First-principles data

Within DFT-HSE06, chalcopyrite CuTlS2 is found to have a cell volume per atom of 22.4 Å³ per atom. Measurements on it find a volume of 21.87 Å³/atom (diffraction).
trigonal MgB10N10 (space group P3m1, #156) was studied in DFT-r2SCAN, where its cell volume per atom equals 6.2 Å³ per atom.
Within the study of doping limits (r²SCAN, against HSE06's band edges), tetragonal VTlNa2O4 (space group I-42m, #121) is found to have a CBM energy minus n-type Fermi-level pinning energy of 1.55 eV.
Si3C5 (space group P-43m) was studied in DFT-HSE06, where its calculated bandgap equals 2.30 eV.
The (010) face of monoclinic gadolinium orthotantalate (GdTaO4) (space group C2/c, #15) was studied in band alignment (HSE06, as a correction to r²SCAN), where its HSE06 conduction band offset relative to cubic SiC equals 1.61 eV, its HSE06 valence band offset (hole barrier) from cubic SiC equals 1.91 eV and its minimum band offset relative to cubic SiC at the most stable surface (HSE06) equals 1.61 eV.
Within RPBE, the (10-11) surface of Mo3Te4 (space group R-3) is found to have a DFT-RPBE adsorption energy E_ads of H of 0.23 eV.
Within DFT-r2SCAN, the (001) face of tetragonal Zn2Ag2Zr3 (space group I4/mmm, #139) is found to have a surface energy per unit area of 1.39 J m-2.
KAg3Ru2(SO4)6 (space group P-1) was studied in DFT-r2SCAN, where its magnetization M equals 0.00 μ_B/atom.
hexagonal ytterbium trialuminide (YbAl3) (space group P63/mmc, #194) was studied in DFT-r2SCAN, where its magnetization M equals 0.00 μ_B/atom.
Within DFT-r2SCAN, hexagonal Mo2N3 (space group P63/mcm, #193) is found to have an incompressibility of 329 GPa.
Within DFT-HSE06, NaCaBiMoO6 (space group P21) is found to have a calculated bandgap of 3.05 eV.
Within DFT-r2SCAN, monoclinic PtNi3Ge4 (space group Pm, #6) is found to have a magnetization M of 0.00 μ_B/atom.